La$_{2}$Co$_{3}$ [Cmce] by DFT-PBE → cell volume per atom 19.2 Å³/atom [measured: volume 19.59 Å³/atom (diffraction)]
HfZrSe4 [P21/m], -1% uniaxial strain along [100] by SevenNet-l3i5 (machine-learned potential) → cell volume per atom 23.3 Å³/atom